Computed values

calcium hexaaluminate [P6₃mc] | r²SCAN | modulus of rigidity: 113 GPa | Young's modulus E: 286 GPa | Poisson's ratio: 0.26 | mass per unit volume: 3.79 g/cm^3 | bulk modulus B: 195 GPa | universal anisotropy index A^U: 0.16; vs experiment: CaAl12O19 (P63/mmc): density = 3.78 g/cm³ (theoretical density)
Ta₄VRu₃ [P4/mmm] | r²SCAN | modulus of rigidity: 98.6 GPa | Young's modulus E: 263 GPa | Poisson's ratio: 0.33 | mass per unit volume: 14.4 g/cm^3 | bulk modulus B: 260 GPa | universal anisotropy index A^U: 0.11
Rh₃Te₄ [C2/m] | r²SCAN | modulus of rigidity: 39.6 GPa | Young's modulus E: 104 GPa | Poisson's ratio: 0.31 | mass per unit volume: 8.75 g/cm^3 | bulk modulus B: 89.2 GPa | universal anisotropy index A^U: 0.40
Cs3Mn2H9 [P63/mmc] | r²SCAN | modulus of rigidity: 6.6 GPa | Young's modulus E: 16.9 GPa | Poisson's ratio: 0.28 | mass per unit volume: 3.13 g/cm^3 | bulk modulus B: 12.6 GPa | universal anisotropy index A^U: 0.17
C₂₄H₃₈N₄NiO₄P₂S₄ [P-1] | r2SCAN+rVV10 | modulus of rigidity: 5.1 GPa | Young's modulus E: 13.3 GPa | Poisson's ratio: 0.31 | mass per unit volume: 1.44 g/cm^3 | bulk modulus B: 9.4 GPa | universal anisotropy index A^U: 8.8
YMnAlS₄ [Imma] | r²SCAN | modulus of rigidity: 34.8 GPa | Young's modulus E: 91.1 GPa | Poisson's ratio: 0.31 | mass per unit volume: 3.32 g/cm^3 | bulk modulus B: 79.5 GPa | universal anisotropy index A^U: 0.18
Mg2MnIn3S8 [C2/m] | r²SCAN | modulus of rigidity: 26.1 GPa | Young's modulus E: 69.7 GPa | Poisson's ratio: 0.34 | mass per unit volume: 3.83 g/cm^3 | bulk modulus B: 70.7 GPa | universal anisotropy index A^U: 1.5
CoAlW₂O₈ [P-1] | r2SCAN+U | modulus of rigidity: 80.9 GPa | Young's modulus E: 213 GPa | Poisson's ratio: 0.32 | mass per unit volume: 7.68 g/cm^3 | bulk modulus B: 190 GPa | universal anisotropy index A^U: 0.28
YbCu₂Si₂ [I4/mmm] | r²SCAN | modulus of rigidity: 68.3 GPa | Young's modulus E: 170 GPa | Poisson's ratio: 0.24 | mass per unit volume: 7.63 g/cm^3 | bulk modulus B: 110 GPa | universal anisotropy index A^U: 0.19; vs experiment: bulk modulus = 168 GPa
GeSb₄S₇ [P2₁/m] | r2SCAN+rVV10 | modulus of rigidity: 16.6 GPa | Young's modulus E: 41.7 GPa | Poisson's ratio: 0.25 | mass per unit volume: 4.46 g/cm^3 | bulk modulus B: 24.9 GPa | universal anisotropy index A^U: 1.5
C₂₀H₁₀O₁₈Sm₂ [P-1] | r2SCAN+rVV10 | modulus of rigidity: 19.5 GPa | Young's modulus E: 51.9 GPa | Poisson's ratio: 0.33 | mass per unit volume: 2.72 g/cm^3 | bulk modulus B: 44.7 GPa | universal anisotropy index A^U: 7.3
Hf4ZrZn [P4/mmm] | r²SCAN | modulus of rigidity: 48.0 GPa | Young's modulus E: 125 GPa | Poisson's ratio: 0.30 | mass per unit volume: 11.4 g/cm^3 | bulk modulus B: 104 GPa | universal anisotropy index A^U: 1.1